Crystal & Space group & Method & Remark & Result & experiment \\
\hline
chalcopyrite LiInTe2 & I-42d & GGA-PBEsol & without LO-TO splitting & highest phonon wavenumber at q = 0 (without LO–TO splitting) 329 1/cm & - \\
wurtzite HgS & P63mc & DFT-LDA & - & mean atomic volume 24.6 Å³ per atom & HgS (F-43m): volume 25.05 Å³/atom (diffraction) \\
NaInS2 & R-3m & r2SCAN+rVV10 & - & calculated electronic band gap 2.29 eV & band gap 2.3 eV \\
L11 PtCu & R-3m & GGA-PBEsol & without LO-TO splitting & highest phonon wavenumber at q = 0 (without LO–TO splitting) 247 1/cm & - \\